Simulation summary

Within DFT (LDA), GeBi2Te4 (#166) (same cell size and shape as SnBi2Te4) (remark: without LO-TO splitting) is found to have a highest Γ-point phonon frequency of 145 1/cm. Experimentally, unstrained GeBi2Te4 (R-3m) has a highest zone-centre phonon of 152 cm⁻¹ (single crystal, 300 K, Raman scattering).